First-principles data

| compound | symmetry | case | experimental value | functional | calculated energy band gap [eV] |
|---|---|---|---|---|---|
| Ta2NbN3 | P-62m | +2% uniaxial strain along [0001] | - | PBEsol | 0.0 |
| Ga<sub>2</sub>In<sub>3</sub>N<sub>4</sub>As | Imm2 | - | - | HSE03 | 0.0 |
| Cu<sub>2</sub>PbO<sub>2</sub> | C2/c | -2.25% equibiaxial strain in (010), other strain components zero | unstrained Cu2PbO2 (C2/c): band gap = 1.7 eV (powder, optical measurement) | PBEsol | 0.4 |
| Ga<sub>6</sub>AlSb<sub>7</sub> | Cm | - | - | PBE+D3 | 0.0 |
| NaNiSe<sub>2</sub> | C2/c | -1% equibiaxial strain in (001) | - | PBE | 0.0 |
| Mo<sub>6</sub>NiS<sub>8</sub> | R-3 | pressure: 8 GPa | - | PBEsol | 0.0 |
| GeSi<sub>2</sub>N<sub>4</sub> | Pm | pressure: 1.5 GPa | - | GFN1-xTB (tight binding) | 3.8 |
| Cr<sub>2</sub>FeRuN | P4/mmm | +1% equibiaxial strain in (110) | - | r2SCAN+rVV10 | 0.0 |
| alpha-Cs3Sb2Cl9 | P321 | at 4 GPa | Cs3Sb2Cl9 (P321) at ambient pressure: band gap = 2.96 eV (powder, diffuse reflectance) | HSE06@PBE | 2.5 |
| ordered PbS<sub>0.5</sub>Se<sub>0.5</sub> | R-3m | - | PbS0.5Se0.5 (alloy, Fm-3m): band gap = 0.33 eV (300 K) | HSE06@PBE | 0.6 |
| Cd<sub>3</sub>Mg<sub>3</sub>S<sub>5</sub>Se | P3m1 | - | - | PBE | 1.6 |
| ordered ZnS<sub>0.5</sub>Se<sub>0.5</sub> | P3m1 | P3m1 chemical order, 25% hetero-pairs | - | LDA | 1.2 |